Formula & Space group & Case & Theory & Remark & Result & measured \\
\hline
cubic perovskite barium zirconium oxide & - & - & G0W0 from r2SCAN (with r2SCAN's spin-orbit coupling added) & - & calculated lowest direct energy gap at the G0W0 level including spin–orbit interaction 5.42 eV; calculated G₀W₀+SOC gap difference Eg(direct) − Eg(fundamental) 0.27 eV & - \\
Zr6ZnIn5 & #65 & (010) face & DFT-r2SCAN & - & work function φ 4.00 eV & - \\
Fe7Ir & #229 & (310) face & DFT-r2SCAN & - & E_surf 2.59 J m-2 & - \\
TcSi & P213 & (210) surface & DFT-r2SCAN & - & E_surf 2.62 J m-2 & - \\
Zr8C3O2 & #12 & (20-1) face & DFT-r2SCAN & - & E_surf 1.89 J m-2 & - \\
CdZnSeS & #160 & - & r2SCAN's bands fitted to HSE06's (with spin-orbit coupling) & - & electronic band gap used (HSE06 hybrid functional, spin-orbit effects included) 2.20 eV & - \\
TlBiSe2 & R-3m & temperature: 600, bands: hse06, doping: 19 & Boltzmann transport with scattering in proportion to the density of states (r2SCAN's bands fitted to HSE06's, with spin-orbit coupling) & - & S (ne = 10¹⁹ cm⁻³, T = 600 K, τ⁻¹ ∝ DOS) -20 μV K⁻¹; Seebeck coefficient at 600 K and a hole concentration of 10¹⁹ cm⁻³ (scattering rate proportional to the DOS) -9 μV K⁻¹ & - \\
zinc-blende gallium monophosphide & #216 & - & G0W0 from r2SCAN (with r2SCAN's spin-orbit coupling added) & - & calculated lowest direct energy gap at the G0W0 level including spin–orbit interaction 2.85 eV; calculated G₀W₀+SOC gap difference Eg(direct) − Eg(fundamental) 0.46 eV & - \\
Gd3GaO6 & Cmc21 & - & Boltzmann equation in the hybrid HSE06 & without scattering by spins & κL anisotropy (max/min) at 300 K from the HSE06 phonon BTE 1.65; smallest principal value of the lattice thermal conductivity tensor at 300 K (HSE06) 3.16 W m⁻¹ K⁻¹; average lattice thermal conductivity at 300 K from the Boltzmann transport equation (HSE06) 4.14 W m⁻¹ K⁻¹ & thermal conductivity = 3.2 W/(m K) (polycrystal, 98% dense, 295 K, laser flash) \\
ScGeTe3 & #11 & - & r2SCAN+rVV10 & - & formation energy -0.68 eV atom⁻¹ & - \\
In7Te10 & #155 & temperature: 300, grain: 50 & DFT-PBEsol & - & c-axis lattice thermal conductivity at 300 K (BTE, PBEsol) 0.37 W m⁻¹ K⁻¹ & - \\
bismuth antimonide & #160 & temperature: 300 & HSE06+D3 & without scattering by electrons, k-mesh untested & HSE06 BTE lattice thermal conductivity κL in the best-conducting direction at 300 K 7.89 W m⁻¹ K⁻¹; mean lattice contribution to the thermal conductivity at 300 K with all elements monoisotopic (Boltzmann equation, HSE06) 7.34 W m⁻¹ K⁻¹; lattice thermal conductivity along the a axis at 300 K from the Boltzmann transport equation with HSE06 7.89 W m⁻¹ K⁻¹; b-axis lattice thermal conductivity at 300 K (HSE06, phonon BTE) 7.89 W m⁻¹ K⁻¹; c-axis lattice thermal conductivity at 300 K from the Boltzmann transport equation with HSE06 6.18 W m⁻¹ K⁻¹ & - \\
GaSn2Sb & I-42d & - & r2SCAN+rVV10 & - & shear modulus μ 27 GPa; Young's modulus (Y) 68 GPa & - \\
MgNi2Ge2 & #139 & - & DFT-r2SCAN & - & mean atomic volume 15.1 Å3/atom & - \\
SrRh2O4 & Pnma & - & DFT-r2SCAN & - & net magnetic moment μ 0.00 μB per atom & - \\
Sc4O5 & I4/m & (101) surface & DFT-r2SCAN & - & E_surf 1.50 J m-2 & - \\